First-principles data

compound, symmetry, method, remark, calculated band gap [eV], observed
Ta2Zn4O9, P-3c1, DFT-r2SCAN, -, 3.56, -
Nb2Mg3O8, C2/c, DFT-HSE06, -, 5.43, -
Sr3Ga2O6, R3c, HSEsol, -, 4.69, -
Sn2Cs2O3, Pnma, DD-RSH-CAM with spin-orbit coupling, -, 4.50, -
NbCuS2, P6_3mc, DFT-r2SCAN, -, 0.00, -
LaTaP2O12S, Cc, DFT-HSE06, -, 4.80, -
La36NbW5O72, P-1, DFT-r2SCAN, -, 0.00, -
GaCd2LiTe4, I-4, DD-r2SCANH with spin-orbit coupling, -, 1.94, -
Ga2BiS4, P4/nnc, DFT-HSE06, -, 3.27, -
triclinic bismuth niobate, -, G0W0 with spin-orbit coupling, -, 4.04, "band gap 3.36 eV (powder, diffuse reflectance)"
glaucochroite (MnCaSiO4), -, DFT-HSE06, -, 4.20, -
AgSbS, Pnma, DFT-HSE06, -, 0.86, -
BaPb3O4, P-62c, G0W0 with spin-orbit coupling, -, 3.19, -
willemite-type zinc germanate, -, r2SCANh, -, 3.73, band gap 4.68 eV
TlMg31Ge16, I-43m, B3LYP, -, 0.00, -
Ba7Sr8Mg(O2)16, P1, DFT-r2SCAN, -, 3.46, -
Au6Rb4Se3S2, P31m, r2SCAN+rVV10, -, 2.26, -
CsI4, P2_1/c, G0W0 with spin-orbit coupling, -, 3.02, -
Hg2MgSe3, Imm2, evGW0, -, 1.16, -
VMg2O4Cl, Pbcm, DD-r2SCANH, -, 6.18, -
Ag2SiS3, P2_1/c, DD-r2SCANH with spin-orbit coupling, -, 2.95, -
BiCa2, I4/mmm, DFT-r2SCAN, -, 0.15, -
MgCd4Se5, I-4, DFT-HSE06, -, 1.89, -
Zn4Cd11MgSe16, I-42m, DFT-HSE06, -, 1.81, -
perovskite Mn4Cu3NdO12, Im-3, DFT-r2SCAN, 4f levels left out, 0.00, -
GeC6P2H18Cl4, P2_1/c, DFT-HSE06, -, 4.30, -
InSbBr6, C2, DFT-HSE06, -, 2.95, -
GaZnAgSe3, Cm, DD-RSH-CAM with spin-orbit coupling, -, 1.55, -
Mo6BiY35O72, P1, DFT-HSE06, -, 2.75, -
Ir7In, Fm-3m, DFT-r2SCAN, -, 0.00, -
YNbO8Se2, Cmce, DFT-r2SCAN, -, 2.79, -
Cu2SrGeSe4, Ama2, HSEsol, -, 1.80, -